DFT results

Compound, Symmetry, System, Method, Remark, Result, expt.
Ba1 Cd1 Sb2, No. 139, -, GGA-PBE, -, volume per atom 33.0 Å³ per atom, -
Co3 Ru1 Si4, No. 146, -1.5% equibiaxial strain in (0001), GGA-PBE, -, electronic density of states near the Fermi level (within about 0.2 eV) 0.530 states/eV per atom; spin polarization around the Fermi energy -42.33 %; highest spin moment of any atom 0.289 μB; E_strained − E_unstrained 6.266 meV per atom; average in-plane stress (tensile positive) -5.907 GPa, -
Lu1 Nb1 O4, No. 115, -, HSE, -, calculated E_g (direct) 3.481 eV, -
L12 LaSn3, -, +1.5% [001] uniaxial strain, PET-MAD-S 1.6 (machine-learned potential), without LO-TO splitting, highest Γ-point phonon frequency 127 cm-1, -
RbCuAlN2, P-4m2, -, GGA-PBE, -, electronic density of states near the Fermi level (within about 0.2 eV) 0.495 states/eV per atom; spin polarization around the Fermi energy 28.04 %; highest spin moment of any atom 0.289 μB, -
pyrolusite (MnO2), -, -1% equibiaxial strain in (001), PET-OMat-S (machine-learned potential), -, volume per atom 9.6 Å³ per atom, unstrained MnO2 (P42/mnm): volume 9.25 Å³/atom (diffraction)
Ag1 Cu7 O4, No. 10, -, PBEsol+D3(BJ), doubtful: it includes the strain energy of another functional's geometry, enthalpy of formation -0.22 eV per atom, -
WMoSiN, Pmm2, -, GGA-PBE, -, volume per atom 12.9 Å³ per atom, -
Pt1 Ru3, No. 166, "-4.5% strain along the [1-100] axis, no transverse cell relaxation", MACE-MPA-0 (machine-learned potential), -, "E_strained − E_unstrained 58.37 meV per atom; σ (uniaxial, tension positive) -30.14 GPa", -
Ge3C, P-3m1, -, GFN1-xTB (tight binding), -, volume per atom 19.1 Å³ per atom, -
Pd3 Pt3 Si2, No. 47, -, MACE-MPA-0 (machine-learned potential), -, enthalpy of formation -0.38 eV per atom, -
ordered Ge0.25Si0.75, No. 156, -0.8% [0001] uniaxial strain, GGA-PBEsol, without LO-TO splitting, highest Γ-point phonon frequency 491 cm-1, "Ge0.25Si0.75 (diamond-type random alloy, Fd-3m): highest zone-centre phonon 502 cm⁻¹ (film, 300 K, Raman scattering)"